{"formula": "CoCl2", "case": "atomically thin sheet", "xc": "DFT (PBE)", "maximum atom-resolved spin moment [Bohr magnetons]": 2.510}
{"formula": "Li3Na2F5", "sg": "I4/mmm, #139", "case": "under biaxial strain of -3% in the (001) plane", "xc": "DFT (PBE)", "V/N [Å^3/atom]": 10.2}
{"formula": "Bi2Te2Se", "sg": "R-3m, #166", "case": "under biaxial strain of -3% in the (0001) plane", "expt.": "unstrained Bi2Te2Se (R-3m): highest zone-centre phonon 157.7 cm⁻¹ (8 K, Raman scattering)", "xc": "DFT-LDA", "remark": "without LO-TO splitting", "highest-frequency Γ mode without LO–TO splitting [cm⁻¹]": 161}
{"formula": "Y2Mg3Cd5", "sg": "Amm2", "xc": "vdW-DF-C09", "near-Fermi-level density of states (DOS, window half-width ≈ 0.2 eV) [states/eV per atom]": 0.540}
{"formula": "Ge2Sb2Te5", "sg": "P1, #1", "case": "P1 site ordering, fraction of unlike pairs = 44%", "expt.": "Ge2Sb2Te5 (amorphous): optical gap 0.7 eV (Tauc gap, r = 2, approximate, Tauc plot)", "xc": "DFT (PBE)", "theoretical band gap [eV]": 0.29}
{"formula": "Fe4SrCsAs4", "sg": "C2/m, #12", "xc": "DFT (PBEsol)", "V/N [Å^3/atom]": 19.4}
{"formula": "RuSnBa2O6", "sg": "C2/m, #12", "xc": "DFT (PBE)", "⟨d⟩ from the Sn site to its 6 NNs [angstrom]": 2.144}
{"formula": "Ga2SeS", "sg": "P-6m2", "xc": "PBE+D3(BJ)", "theoretical band gap [eV]": 1.03}
{"formula": "GeC5Si2", "sg": "Cm, #8", "case": "+1% axial strain in the [100] direction", "xc": "GFN1-xTB (tight binding)", "V/N [Å^3/atom]": 10.0}
{"formula": "Sn2AgIrHf2", "sg": "R3m, #160", "case": "-0.8% axial strain in the [1-100] direction", "xc": "DFT-LDA", "V/N [Å^3/atom]": 20.7}
{"formula": "Sc2Ge2Te5", "sg": "P-3m1", "case": "-0.5% uniaxial strain along [1-100]", "xc": "rev-vdW-DF2", "unit-cell parameter a [angstrom]": 4.155, "c-axis length [angstrom]": 17.08, "calculated density [g cm⁻³]": 5.661, "mean NN distance [angstrom]": 2.913, "d_min(Te–first shell) [angstrom]": 2.840, "longest Te–neighbour distance in the first coordination sphere [angstrom]": 3.065}
{"formula": "Ba2OTe", "sg": "R-3m, #166", "case": "under biaxial strain of +0.75% in the (11-20) plane", "xc": "DFT (PBE)", "remark": "without LO-TO splitting", "highest-frequency Γ mode without LO–TO splitting [cm⁻¹]": 212}